Compound	Space group	Case	Theory	Remark	Result	experiment
Si2CGe	P3m1	-3% biaxial strain in the (0001) plane	DFT-PBE	-	volume 15 Å³ per atom	-
2H-gallium phosphide	-	applied [0001]–[11-20] shear of +5.4%	DFT-PBEsol	-	lowest optical phonon at the zone centre (negative if imaginary) 74.14 cm⁻¹	-
willemite-II silicon nitride	-	+1% [111] uniaxial strain	DFT (LDA)	-	volume 10 Å³ per atom	unstrained Si3N4 (P63/m): volume 10.42 Å³/atom (diffraction)
Ca3FeGe2O8	C2/c, no. 15	-	PBE+U	-	energy of formation -2.6 eV per atom	-
HfSSe	P3m1	-	PBE+D3(BJ)	-	volume 23 Å³ per atom	-
Hf3AlC2 MAX phase	-	-	WC	doubtful: it includes the strain energy of another functional's geometry	energy of formation -0.9 eV per atom	-
ZnPbO2	P4mm, no. 99	+1.6% [110] uniaxial strain, lateral dimensions fixed	HSE06@PBE	-	calculated band gap 2.9 eV	-
beta-NaFeO2-type magnesium silicon nitride	-	(001) biaxial strain, ε = -0.8%	mBJ	-	mean electron mass 0.38 electron masses	-
TiVO3	R-3, no. 148	(0001) biaxial strain, ε = +1%	DFT-PBE	not the ground state	largest spin moment on one atom 1.461 μB; energy relative to the unstrained cell 1.789 meV/atom; mean in-plane stress, positive in tension 2.614 GPa	-
ordered Sr0.5Ca0.5TiO3	P4/mmm, no. 123	-	DFT-PBE	-	volume 12 Å³ per atom	-
ordered Sc0.5Al0.5N	P4/mmm, no. 123	-	DFT-PBEsol	without LO-TO splitting	top optical phonon 633 cm⁻¹	-
Ba2BiTaO6	P4/mmm, no. 123	-	r²SCAN+rVV10	-	volume 16 Å³ per atom	-
cobalt monosilicide	F-43m, no. 216	-	DFT-PBE	-	energy of formation 0.4 eV per atom	CoSi (P213): formation enthalpy -100 kJ/mol (298 K)
Ti2Ru4IrAl3	P4mm, no. 99	(001) biaxial strain, ε = -1.6%	DFT-PBEsol	-	lattice constant a 2.967 Å; lattice constant c 15.16 Å; density 9.619 g/cm³; mean distance to the nearest neighbour 2.570 Å; shortest distance from Ru to its first shell of neighbours 2.545 Å; longest distance from Ru to its first shell of neighbours 2.608 Å	-
Cs2CuSbF6	P4/mmm, no. 123	external pressure of 10 GPa	PBE+D3(BJ)	-	volume 16 Å³ per atom	-
ordered Ga0.5Sc0.5N	P3m1, no. 156	-	PET-OMat-S+D3(BJ) (machine-learned potential)	-	volume 13 Å³ per atom	-
ordered W0.5Mo0.5O3	P21, no. 4	(001) biaxial strain, ε = +2.4%	DFT-PBEsol	-	longest distance from O to its first shell of neighbours 2.059 Å; strain normal to the (001) plane -3.030 %	-
ordered Ge0.5Si2.5N4	I-4, no. 82	+2.25% (100) biaxial strain, out-of-plane dimension fixed	DFT (LDA)	doubtful: the k-points may have missed a band edge, or a crossing of bands	calculated band gap 3.1 eV	-
NbRh3	Pm-3m, no. 221	-	DFT-PBEsol	-	bulk modulus 283 GPa	-
hexagonal indium nitride	-	(0001) biaxial strain, ε = -2.25%	DFT-PBE	without LO-TO splitting	top optical phonon 566 cm⁻¹	InN (F-43m): highest zone-centre phonon 457 cm⁻¹ (film, Raman scattering)
TaNiGeSi	Pm, no. 6	-	rSCAN	-	density of states within about 0.2 eV of the Fermi level 0.392 states/eV per atom	-
BaCa2PAs	P4mm	-	PET-OMat-S+D3(BJ) (machine-learned potential)	-	elastic constant C44 2.06 GPa; Poisson's ratio (Hill average) 0.369; longitudinal speed of sound in a polycrystal 3.591 km/s; transverse speed of sound in a polycrystal 1.636 km/s; elastic Debye temperature 167.4 K	-
zinc silicon nitride	P3m1, no. 156	+2.25% (0001) biaxial strain, out-of-plane dimension fixed	DFT-PBEsol	-	energy relative to the unstrained cell 13.62 meV/atom; mean in-plane stress, positive in tension 9.000 GPa	-
ordered GaTe0.25Se0.75	P3m1, no. 156	+0.75% [11-20] uniaxial strain	DFT (LDA)	-	volume 25 Å³ per atom	-